DFT results

r2SCAN gives rhombohedral Hf₂CN (R3̄m) a volume of 12.1 Å³/atom. r2SCAN predicts that tetragonal CaLa₂SnN (P4/mmm) has a volume of 25.7 Å³/atom. r2SCAN gives orthorhombic CaLaNi (Cmcm) a volume of 29.5 Å³/atom. r2SCAN gives Hf2CoCuGe2 (P3m1) a volume of 15.7 Å³/atom. HSE06 predicts that trigonal SrZn₂N₂ (P3̄m1) has a volume of 13.4 Å³/atom. r2SCAN gives cubic LiIr₂Si (Fm3̄m) a volume of 12.0 Å³/atom. r2SCAN+rVV10 gives tetragonal ordered Hg₀.₄Cd₀.₄Zn₀.₂Te (I4̄m2) a volume of 33.3 Å³/atom. r2SCAN+U predicts that NiMnSc2O6 (P21/c) has a volume of 9.9 Å³/atom. r2SCAN gives natrotantite (Na₂Ta₄O₁₁) a volume of 12.0 Å³/atom. In the lab, it shows a volume of 11.92 Å³/atom (293 K, diffraction). r2SCAN predicts that orthorhombic AgMg₂AlSe₄ (Pmn2₁) has a volume of 25.5 Å³/atom. r2SCAN+U gives monoclinic NaNiO₂ a volume of 9.8 Å³/atom. Experiment gives NaNiO2 (C2/m) a volume of 9.98 Å³/atom (diffraction). r2SCAN+U gives trigonal PbMn₂O₆ (P3̄1m) a volume of 10.7 Å³/atom.